We ran optB86b-vdW on spinel Sn3N4 (Fd-3m) and found that its C33 is 250 GPa, its C44 is 126 GPa and its C66 is 126 GPa.

As measured, CdS (P63mc) has a refractive index of 2.5 (average index) and a size of the birefringence of 0.018 (single crystal, at 650 nm). We ran r²SCAN+rVV10 with independent particles and G0W0's gap, at 589 nm on greenockite (cadmium sulfide) (based on the r²SCAN-rVV10 crystal structure) and found that its index of refraction is 2.39 and its birefringence is 0.00710.

Measurements on BaCu2GeS4 (P31) find a volume of 21.65 Å³/atom (diffraction). When trigonal BaCu2GeS4 (P3121) is calculated with r²SCAN+D3, the volume per atom is 21.2 A^3/atom.

When Zr5Pb3 (P63/mcm) is measured, the formation enthalpy is -404.8 kJ/mol, or -0.5244 eV/atom (high-temperature direct synthesis calorimetry). We ran revPBE+D3 on Zr5Pb3 (P63/mcm) and found that its E_f is -0.31 eV per atom.

In experiments on Li2O (Fm-3m), the bulk modulus is 89 GPa (room temperature or extrapolated to static limit). We ran vdW-DF-cx on cubic lithium oxide (Fm-3m) and found that its bulk modulus K is 77 GPa.

Measurements on KI (Fm-3m) find a volume of 43.78 Å³/atom (diffraction). When rock-salt potassium iodide is calculated with HSE06+D3, the volume per atom is 41.2 A^3/atom.

When orthorhombic tantalum nickel sulfide (Cmcm) is calculated with PBE+D3, the volume per atom is 19.0 A^3/atom.

Experimentally, CsI (Pm-3m) has a volume of 47.62 Å³/atom (diffraction). We ran B3LYP on CsCl-type cesium iodide and found that its volume per atom is 54.2 A^3/atom.

In the lab, ZnFe2O4 (Fd-3m) shows a formation enthalpy of -1171 kJ/mol (cubic). We ran PBE on spinel zinc ferrite and found that its E_f is -1.25 eV per atom.

When rhombohedral cobalt carbonate (R-3c) is calculated with r2SCAN, the m_spin(Co) is 2.58 μ_B.

As measured, Ta (Im-3m) has a = 3.31 Å (bcc). We ran RPBE on bcc tantalum and found that its a is 3.339 Å.

When hexagonal MnPtGa (geometry optimized with r2SCAN) is calculated with RPA (remark: from α-Mn), the E_f is -0.64 eV per atom.

When Mg2Sn (Fm-3m) is measured, the static permittivity is 23.75. When cubic magnesium stannide is calculated with r²SCAN+D3, the static k value is 21.2.

When rock-salt CrN (Fm-3m) is calculated with rev-vdW-DF2 (remark: in its own antiferromagnetic order), the magnetic moment per atom is 0.00 Bohr magnetons per atom.

In experiments on RbMnF3 (Pm-3m), the refractive index is 1.478 (at 589 nm). When perovskite RbMnF3 (Pm-3m) (on the r2SCAN+U structure) is calculated with r²SCAN+U with independent particles and HSE06's gap, at 589 nm, the index of refraction is 1.52 and the birefringence is 0.000.

Experiment gives CaCO3 (R-3c) a bulk modulus of 70.2 GPa (calcite, isotropic polycrystalline average). We ran revTPSS, Reuss's bound, as under hydrostatic pressure on calcite CaCO3 (R-3c) and found that its bulk modulus K is 72 GPa.

When MnB (Pnma) is measured, a = 5.58, b = 2.98, c = 4.15 Å (room-temperature XRD, on the paper's own axes). We ran BLYP on FeB-type manganese monoboride (Pnma) and found that its a is 5.549 Å, its lattice constant b is 2.999 Å and its c-axis length is 4.157 Å.

When orthorhombic RbPSe6 (Pca21) is calculated with rVV10, the E_f is -0.32 eV per atom.

Experiment gives HfN (Fm-3m) a cohesive energy of 8.04 eV per atom. We ran r²SCAN+rVV10 on B1 hafnium nitride and found that its cohesion energy is 7.71 eV per atom.

We ran r²SCAN with independent particles and HSE06's gap, where absorption reaches 1 per μm on cubic SrF2 (Fm-3m) (on the r2SCAN structure) (remark: by direct transitions alone, 0.10 eV above the indirect gap) and found that its calculated optical gap is 9.12 eV.

We ran PBEsol on sperrylite (platinum diarsenide) and found that its C33 is 326 GPa, its C44 is 74.0 GPa and its C66 is 74.0 GPa.

When cubic strontium germanate (Pm-3m) is calculated with MS2, the modulus of elasticity in shear (isotropic) is 130 GPa, the isotropic Young's modulus is 315 GPa, the orientation-averaged Poisson's ratio is 0.210, the C11 is 311 GPa, the C12 is 117 GPa and the C13 is 117 GPa.

In experiments on AuIn2 (Fm-3m), the formation enthalpy is -18 kcal/mol (298.15 K). When blue gold (AuIn2) is calculated with B3LYP, the E_f is -0.30 eV per atom.

Experimentally, GdAlO3 (Pnma) has a static permittivity of 19.5 (orthorhombic, microwave frequencies). When orthorhombic gadolinium aluminate is calculated with RPBE, the static k value is 22.8.